Within r2SCAN meta-GGA, ZrGaAl2(112) surface [I4/mmm, tetragonal] is found to have a surface energy of 1.5 J/m2.

Ni12In6TaTe12(010) surface [P-1, triclinic] (spin-unpolarized) was studied in r2SCAN+rVV10, where its surface energy equals 0.3 J/m2.

Na2SrGeS4 [I-42m, tetragonal] was studied in r2SCAN meta-GGA, where its volume equals 24 Å³/atom. In the lab, Na2SrGeS4 (R3c) shows a volume of 23.15 Å³/atom (296 K, diffraction).

Ni3Nb7O20 [P-1, triclinic] was studied in r2SCAN meta-GGA (remark: the magnetic order is undecided), where its magnetic moment equals 0.2 μB/atom.